{"formula": "In₅NP₂As₂", "sg": "R3m", "xc": "PET-OMAD-S (machine-learned potential)", "shear modulus (Hill average) [GPa]": 27.66, "Young's modulus (Hill average) [GPa]": 72.69, "elastic constant C11 [GPa]": 104.9, "elastic constant C12 [GPa]": 45.53, "elastic constant C13 [GPa]": 39.74, "elastic constant C33 [GPa]": 127.0}
{"formula": "SnPbSSe", "sg": "R3m", "xc": "MACE-MPA-0 (machine-learned potential)", "remark": "without LO-TO splitting", "highest zone-center phonon [cm-1]": 177}
{"formula": "Cu2GeTe3", "sg": "Imm2", "case": "+2% biaxial strain in the (100) plane, other dimensions held", "xc": "DFT (PBEsol)", "computed band gap [eV]": 0.00}
{"formula": "TaV2C2Si", "sg": "P3m1", "xc": "DFT (PBEsol)", "density of states within about 0.4 eV of the Fermi level [states/eV per atom]": 0.635}
{"formula": "Li₂MgZrO₄", "sg": "I4̄m2", "case": "ε = +1.6% along [001], all other strain components zero", "xc": "optB86b-vdW", "computed smallest direct gap [eV]": 3.312}
{"formula": "K₂MnPI", "sg": "Ima2", "case": "ferromagnetic configuration", "xc": "DFT (r2SCAN)", "remark": "doubtful: it includes the strain energy of another functional's geometry", "formation energy [eV/atom]": -0.85}
{"formula": "CaGd₂Cu₁₃Tl₂", "sg": "R3̄m", "xc": "PBE+U", "magnetic moment [μB/atom]": 0.83}
{"formula": "ZrVC₂", "sg": "P4/mmm", "case": "with the lattice vectors of ZrTaC₂", "xc": "PW91", "density of states within about 0.2 eV of the Fermi level [states/eV per atom]": 0.562, "mean Fermi velocity [10⁵ m/s]": 3.532}
{"formula": "PtS", "sg": "P42/mmc", "case": "+1% biaxial strain in the (001) plane", "measured": "unstrained PtS (P42/mmc): volume 18.36 Å³/atom (diffraction)", "xc": "optB88-vdW", "volume [Å³/atom]": 19.4}
{"formula": "NbTaS₂Se₂", "sg": "P3m1", "case": "ε_biax = +3% in the (0001) plane", "xc": "PBE+D3(BJ)", "lattice constant a [Å]": 3.463, "lattice constant c [Å]": 12.05, "density [g/cm³]": 6.576, "mean distance to the nearest neighbour [Å]": 2.527, "shortest distance from S to its first shell of neighbours [Å]": 2.473, "longest distance from S to its first shell of neighbours [Å]": 2.481}
{"formula": "Cu₄PtNi₂Al", "sg": "R3̄m", "case": "pressure: 12 GPa", "xc": "vdW-DF-cx", "density of states within about 0.2 eV of the Fermi level [states/eV per atom]": 0.481}
{"formula": "PtSeTe", "case": "ultrathin sheet, under an in-plane biaxial strain of +0.5%", "xc": "PBE+D3(BJ)", "mean distance to the nearest neighbour [Å]": 2.613, "height between the outermost atoms [Å]": 12.67, "shortest distance from Pt to its first shell of neighbours [Å]": 2.592, "longest distance from Pt to its first shell of neighbours [Å]": 2.651}
{"formula": "LaAuAl3", "sg": "I4mm", "xc": "DFT (PBEsol)", "density of states within about 0.2 eV of the Fermi level [states/eV per atom]": 0.264}
{"formula": "CoVO₄", "sg": "Cmmm", "xc": "DFT (PBEsol)", "formation energy [eV/atom]": -1.82}
{"formula": "Sn₃S₅Se", "sg": "P3m1", "xc": "HSE06@PBE", "computed band gap [eV]": 1.44}
{"formula": "WMo₃S₅Se₃", "sg": "Pm", "case": "+2% [010] uniaxial strain", "xc": "GFN1-xTB (tight binding)", "remark": "doubtful: it relaxed to a cell whose proportions differ from the given one's by over 8%", "volume [Å³/atom]": 18.6}
{"formula": "marcasite-type ruthenium diarsenide", "sg": "Pnnm", "xc": "DFT (PBE)", "bulk modulus [GPa]": 149}
{"formula": "niobium pentoxide (Nb₂O₅)", "sg": "P2/m", "measured": "Nb2O5 (phase not stated): electron mass 3 m_e (density-of-states)", "xc": "DFT (r2SCAN)", "remark": "doubtful", "electron effective mass [m_e]": 0.68}
{"formula": "ordered GeS₀.₅Se₀.₅", "sg": "Pmn2₁", "xc": "DFT-LDA", "volume [Å³/atom]": 20.2}
{"formula": "indium antimonide-I", "case": "+0.5% [111] uniaxial strain", "xc": "r2SCAN+rVV10", "energy relative to the unstrained cell [meV/atom]": 0.194, "uniaxial stress, positive in tension [GPa]": 0.355}
{"formula": "face-centered cubic ruthenium", "measured": "Ru (P63/mmc): shear modulus 168.6 GPa, Young's modulus 414 GPa (static)", "xc": "DFT (PBE)", "density of states within about 0.2 eV of the Fermi level [states/eV per atom]": 1.124, "mean Fermi velocity [10⁵ m/s]": 6.607, "shear modulus (Hill average) [GPa]": 186.4, "Young's modulus (Hill average) [GPa]": 466.3, "elastic constant C11 [GPa]": 473.5, "elastic constant C12 [GPa]": 231.6}
{"formula": "HfZrO4", "sg": "Pc", "case": "-1.6% biaxial strain in the (001) plane", "xc": "DFT (PBE)", "volume [Å³/atom]": 11.2}
{"formula": "rock-salt AgF", "sg": "Fm-3m", "case": "+2.4% uniaxial strain along [001]", "measured": "unstrained AgF (NaCl structure, Fm-3m): zone-centre TO phonon 5.1 THz", "xc": "PET-MAD-S 1.6 (machine-learned potential)", "remark": "without LO-TO splitting", "highest zone-center phonon [cm-1]": 215}
{"formula": "ordered PbTe₀.₇₅Se₀.₂₅", "sg": "Pm3̄m", "case": "ε = +2% along [110], all other strain components zero", "xc": "GFN1-xTB (tight binding)", "energy relative to the unstrained cell [meV/atom]": 5.872, "uniaxial stress, positive in tension [GPa]": 3.166}
{"formula": "ordered CoGe₀.₂₅Si₀.₇₅", "sg": "R3", "case": "+1.5% biaxial (0001) strain at constant perpendicular cell length", "xc": "DFT (r2SCAN)", "energy relative to the unstrained cell [meV/atom]": 7.698, "mean in-plane stress, positive in tension [GPa]": 7.333}
{"formula": "SrZrCO", "sg": "P3m1", "xc": "MACE-MPA-0 (machine-learned potential)", "elastic constant C44 [GPa]": 16.64, "Poisson's ratio (Hill average)": 0.385, "longitudinal speed of sound in a polycrystal [km/s]": 5.256, "transverse speed of sound in a polycrystal [km/s]": 2.275, "elastic Debye temperature [K]": 286.8}
{"formula": "Au₂Sn₅", "sg": "I4/mmm", "case": "pressure: 8 GPa", "xc": "DFT-LDA", "density of states within about 0.2 eV of the Fermi level [states/eV per atom]": 0.478}
{"formula": "Ba2InVO6", "sg": "P4/mmm", "xc": "HSE03", "computed band gap [eV]": 0.00}
{"formula": "Ti₃VSi₄", "sg": "Pmmm", "case": "+3% biaxial (010) strain at constant perpendicular cell length", "xc": "optB86b-vdW", "remark": "doubtful: the average over energy may be far from the value at the Fermi level itself, and can even change the other way", "density of states within about 0.2 eV of the Fermi level [states/eV per atom]": 0.721}
{"formula": "rutile SnO2", "sg": "P42/mnm", "measured": "volume 11.92 Å³/atom (diffraction)", "xc": "revTPSS", "volume [Å³/atom]": 12.3}
{"formula": "ZnMn₃O₇", "sg": "R3̄", "case": "+2% biaxial (0001) strain at constant perpendicular cell length", "xc": "DFT (PBEsol)", "remark": "doubtful", "electron effective mass [m_e]": 4.94}
{"formula": "Co₃Pt₂Cu₂", "sg": "I4/mmm", "xc": "PET-OMat-S (machine-learned potential)", "elastic constant C44 [GPa]": 108.6, "Poisson's ratio (Hill average)": 0.310, "longitudinal speed of sound in a polycrystal [km/s]": 4.759, "transverse speed of sound in a polycrystal [km/s]": 2.497, "elastic Debye temperature [K]": 357.0}